Simulation summary

When triclinic Zr7O11N2 (P1) is calculated with r²SCAN+rVV10, the calculated VBM–CBM gap is 3.62 eV. We ran r2SCAN on the (001) surface of CoNiSi (Pnma) and found that its electron work function is 4.60 eV. When Pd2Ga (Pnma) is calculated with r2SCAN, the cell volume per atom is 14.6 Å^3/atom. As measured, Pd2Ga (Pnma) has a volume of 14.43 Å³/atom (295 K, diffraction). We ran r2SCAN on Ca23Hf4TaO32 (Cmmm) and found that its ΔE_f is -3.27 eV per atom.